Simulation summary

[DFT (PBEsol)] BeCu₂SiS₄ (space group I4̄2m), +1% isotropic strain within the (100) plane: static dielectric constant κ = 9
[PET-OMat-S (machine-learned potential)] ε-Ti2N (space group P42/mnm): mean atomic volume = 12 Å^3/atom [measured: volume 12.37 Å³/atom (diffraction)]
[DFT (PBEsol)] Ti₂Nb₄CN₅ (space group P3m1): formation energy = -1.2 eV per atom
[DFT-LDA] KLiBe2As2 (space group P-3m1) (remark: doubtful: it includes the strain energy of another functional's geometry): formation energy = -0.4 eV per atom
[hybrid DFT (HSE06)] Sc3AlSi2 (space group Immm): electronic density of states near the Fermi level (within about 0.2 eV) = 0.447 states/eV per atom
[DFT (PBEsol)] layered LiMoO₂ (space group R3̄m), 6 GPa: electronic density of states near the Fermi level (within about 0.2 eV) = 0.233 states/eV per atom, average electron speed at the Fermi level = 6.750 10⁵ m/s
[DFT (PBEsol)] RbC₂N₂Br (space group C2/m), same cell size and shape as KC₂N₂Br: average nearest-neighbor distance ⟨d_NN⟩ = 1.597 Å, avg. NN distance at the Rb site (6 neighbors) = 2.874 Å
[hybrid DFT (HSE06)] Zr₆PtBiSb (space group P6̄): theoretical bandgap = 0.0 eV
[SCAN+rVV10] HfPbSe₃Te (space group P3m1), +1.6% isotropic strain within the (0001) plane: mean atomic volume = 28 Å^3/atom
[PBEsol+DMFT] MgNi₂Al (space group P4/mmm): maximum dynamically screened moment of a d shell in the paramagnetic state = 0.058 μB, highest instantaneous on-site magnetic moment of the d electrons = 0.904 μB, m*/m_band = 1.211
[PET-OMAD-S (machine-learned potential)] CdZn₂Se₂Te (space group P3m1): G_VRH = 20.27 GPa, Hill-averaged Young's modulus = 53.69 GPa, elastic tensor component C11 = 77.20 GPa, elastic tensor component C12 = 36.00 GPa, elastic tensor component C13 = 33.18 GPa, elastic tensor component C33 = 102.6 GPa
[PET-OMat-S+D3(BJ) (machine-learned potential)] CuAu-type copper indium disulfide: compression modulus = 73 GPa [measured: CuInS2 (I-42d): bulk modulus 75 GPa]
[DFT (r2SCAN)] HfZrPd3Ag (space group Imm2): mean atomic volume = 17 Å^3/atom
[DFT (r2SCAN)] ordered CdS₀.₅Te₀.₅ (space group P4̄m2), uniaxial strain ∥ [100]: +2.4%: mean atomic volume = 30 Å^3/atom
[sX-LDA] AgAuAl2O4 (space group P-6m2), at 2.5 GPa: theoretical bandgap = 1.6 eV
[rVV10] Bi3ScS3Te3 (space group Pm): formation energy = -0.7 eV per atom